{"compound": "Bi₃Cs₄Tl", "space_group": "Pmm2", "method": "r²SCAN", "unit cell dimension a [angstrom]": 4.852, "b [angstrom]": 6.070, "c [angstrom]": 14.15}
{"compound": "Au2In6Sn", "space_group": "P-3m1", "method": "r²SCAN", "unit cell dimension a [angstrom]": 4.675, "c [angstrom]": 12.24}
{"compound": "InNa₂O₄Rh", "space_group": "P2/m", "system": "Mg(Na) defect (site 1 of 2), 1 in 8", "method": "r²SCAN", "unit cell dimension a [angstrom]": 5.511, "b [angstrom]": 3.167, "c [angstrom]": 5.607, "average distance from the dopant site to its 6 nearest neighbors [angstrom]": 2.219, "ΔV_atom/V_atom [%]": -0.652}
{"compound": "CuHf₄Zn₃", "space_group": "P4/mmm", "method": "r²SCAN", "unit cell dimension a [angstrom]": 3.256, "c [angstrom]": 13.14}
{"compound": "L12 Fe₃Ge", "method": "PBEsol", "unit cell dimension a [angstrom]": 3.597, "calculated density [g/cm3]": 8.568, "average nearest-neighbor distance [angstrom]": 2.544, "shortest interatomic contact [angstrom]": 2.544, "lab value": "a = 3.66 Å (cubic L1_2 (ε1))"}
{"compound": "AuCa₅Si₂", "space_group": "Fmmm", "system": "Hf(Ca) defect (site 2 of 3), 1 in 20", "method": "r²SCAN", "unit cell dimension a [angstrom]": 10.64, "b [angstrom]": 10.74, "c [angstrom]": 14.97, "average distance from the dopant site to its 5 nearest neighbors [angstrom]": 2.851, "ΔV_atom/V_atom [%]": -1.954}
{"compound": "tetragonal BH₄Na", "space_group": "P4₂/nmc", "method": "HSE06", "unit cell dimension a [angstrom]": 4.326, "c [angstrom]": 5.836, "calculated density [g/cm3]": 1.151, "average nearest-neighbor distance [angstrom]": 1.423, "shortest interatomic contact [angstrom]": 1.221, "lab value": "a = 4.354, c = 5.907 Å (tetragonal, 78 K, body-centred cell, X-ray diffraction); BH4Na (Fm-3m): density 1074 kg/m³ (298 K)"}
{"compound": "Hf3Zr3AuSb2", "space_group": "P-62m", "method": "r²SCAN", "unit cell dimension a [angstrom]": 7.746, "c [angstrom]": 3.786, "calculated density [g/cm3]": 10.55, "average nearest-neighbor distance [angstrom]": 2.869, "shortest interatomic contact [angstrom]": 2.717}
{"compound": "cubic AsGa", "system": "Te(Ga) defect, 1 in 27", "method": "r²SCAN", "unit cell dimension a [angstrom]": 5.709, "average distance from the dopant site to its 4 nearest neighbors [angstrom]": 2.767, "ΔV_atom/V_atom [%]": 2.283}
{"compound": "Ti3IrO", "space_group": "Cmcm", "system": "Ru substituting for Ir, 1 in 6", "method": "r²SCAN", "unit cell dimension a [angstrom]": 2.995, "b [angstrom]": 10.84, "c [angstrom]": 8.258, "average distance from the dopant site to its 8 nearest neighbors [angstrom]": 2.634, "ΔV_atom/V_atom [%]": -0.105}
{"compound": "Al₃TiZr₂", "space_group": "P6₃/mmc", "method": "r²SCAN", "unit cell dimension a [angstrom]": 5.414, "c [angstrom]": 8.701, "calculated density [g/cm3]": 4.681, "average nearest-neighbor distance [angstrom]": 2.780, "shortest interatomic contact [angstrom]": 2.633}
{"compound": "Mg₂O₄Si", "space_group": "P3̄m1", "system": "Zr(Mg) defect (site 1 of 2), 1 in 8", "method": "r²SCAN", "unit cell dimension a [angstrom]": 6.083, "c [angstrom]": 4.745, "average distance from the dopant site to its 6 nearest neighbors [angstrom]": 2.298, "ΔV_atom/V_atom [%]": 4.770}
{"compound": "chalcopyrite AlCuS₂", "space_group": "I4̄2d", "system": "Ge(Cu) defect, 1 in 10", "method": "HSE06", "unit cell dimension a [angstrom]": 5.445, "c [angstrom]": 10.32, "average distance from the dopant site to its 4 nearest neighbors [angstrom]": 2.640, "ΔV_atom/V_atom [%]": 2.425}
{"compound": "Ga₂Y₃Zn", "space_group": "P4/mmm", "method": "r²SCAN", "unit cell dimension a [angstrom]": 3.545, "c [angstrom]": 10.81, "calculated density [g/cm3]": 5.762, "average nearest-neighbor distance [angstrom]": 3.079, "shortest interatomic contact [angstrom]": 3.071}
{"compound": "MnRhSb", "space_group": "F-43m", "method": "r²SCAN", "unit cell dimension a [angstrom]": 6.101, "calculated density [g/cm3]": 8.177, "average nearest-neighbor distance [angstrom]": 2.642, "shortest interatomic contact [angstrom]": 2.642, "lab value": "a = 6.145 Å (diffraction)"}
{"compound": "Ag₂CaZn₂", "space_group": "I4/mmm", "method": "r²SCAN", "unit cell dimension a [angstrom]": 4.170, "c [angstrom]": 23.18, "calculated density [g/cm3]": 6.370, "average nearest-neighbor distance [angstrom]": 2.718, "shortest interatomic contact [angstrom]": 2.548}
{"compound": "HfZr4C4", "space_group": "I4/m", "method": "r²SCAN", "unit cell dimension a [angstrom]": 7.447, "c [angstrom]": 4.695}
{"compound": "Al₅InSb₆", "space_group": "Pm", "method": "r²SCAN", "unit cell dimension a [angstrom]": 7.633, "b [angstrom]": 4.419, "c [angstrom]": 10.79}
{"compound": "alpha-OPb", "system": "Cd(Pb) defect, 1 in 16", "method": "r2SCAN+rVV10", "unit cell dimension a [angstrom]": 3.996, "c [angstrom]": 4.939, "average distance from the dopant site to its 4 nearest neighbors [angstrom]": 2.191, "ΔV_atom/V_atom [%]": -0.570}
{"compound": "K2SrCd2O4", "space_group": "C2/m", "method": "HSE06", "unit cell dimension a [angstrom]": 12.64, "b [angstrom]": 3.740, "c [angstrom]": 9.057, "calculated density [g/cm3]": 4.441, "average nearest-neighbor distance [angstrom]": 2.295, "lattice parameter β (conventional cell) [deg]": 127.5}
{"compound": "CoO₆Sr₂Te", "space_group": "P2₁/c", "system": "Cr(Co) defect, 1 in 4", "method": "r²SCAN", "unit cell dimension a [angstrom]": 5.637, "b [angstrom]": 5.596, "c [angstrom]": 9.746, "average distance from the dopant site to its 6 nearest neighbors [angstrom]": 2.021, "ΔV_atom/V_atom [%]": -0.153}
{"compound": "AsGa₈P₇", "space_group": "Fmm2", "system": "Si(Ga) defect (site 4 of 4), 1 in 24", "method": "r²SCAN", "unit cell dimension a [angstrom]": 7.751, "b [angstrom]": 15.48, "c [angstrom]": 10.93, "average distance from the dopant site to its 4 nearest neighbors [angstrom]": 2.292, "ΔV_atom/V_atom [%]": -0.250}
{"compound": "InGa5N6", "space_group": "C2", "method": "HSE06", "unit cell dimension a [angstrom]": 10.22, "b [angstrom]": 4.580, "c [angstrom]": 6.473, "calculated density [g/cm3]": 6.320, "average nearest-neighbor distance [angstrom]": 1.961, "lattice parameter β (conventional cell) [deg]": 108.3}
{"compound": "Hf₃NZn₃", "space_group": "Fd3̄m", "system": "Ta(Hf) defect, 1 in 12", "method": "r²SCAN", "unit cell dimension a [angstrom]": 11.92, "average distance from the dopant site to its 2 nearest neighbors [angstrom]": 2.179, "ΔV_atom/V_atom [%]": -0.647}